We ran PBE on SrMgZn (Pnma) and found that its volume per atom is 28.1 Å³ per atom.

We ran r2SCAN+rVV10 on monoclinic AgBiOI₂ (P2₁/m) and found that its volume per atom is 27.7 Å³ per atom.

When tetragonal TlCrICl₂ (I4/m) is calculated with PBE, the volume per atom is 32.5 Å³ per atom.

When tetragonal RbMg₄BiAs₂ (P4/mmm) is calculated with r2SCAN, the volume per atom is 28.6 Å³ per atom.

When monoclinic PdGeF₈ (C2/c) is calculated with PBE, the volume per atom is 13.7 Å³ per atom.

We ran HSE06 on orthorhombic Sr₂PtTiO₅ (Pmm2) and found that its volume per atom is 13.2 Å³ per atom.

When NiMo2O6 (P42/mnm) is calculated with r2SCAN+U, the volume per atom is 10.7 Å³ per atom.

We ran r2SCAN+rVV10 on orthorhombic NiVO₃ (Pnma) and found that its volume per atom is 9.8 Å³ per atom.

We ran PBEsol on orthorhombic YNiSi₂ (Cmcm) and found that its volume per atom is 15.8 Å³ per atom.

In experiments on K2NaInAs2 (Ibam), the volume is 29.26 Å³/atom (diffraction). When orthorhombic K₂NaInAs₂ (Ibam) is calculated with PBE, the volume per atom is 30.3 Å³ per atom.

We ran r2SCAN on orthorhombic Li₂SiTeO₆ (Pnn2) and found that its volume per atom is 9.3 Å³ per atom.

When monoclinic HfMoI₂Br₅ (Pc) is calculated with r2SCAN+U+rVV10, the volume per atom is 36.5 Å³ per atom.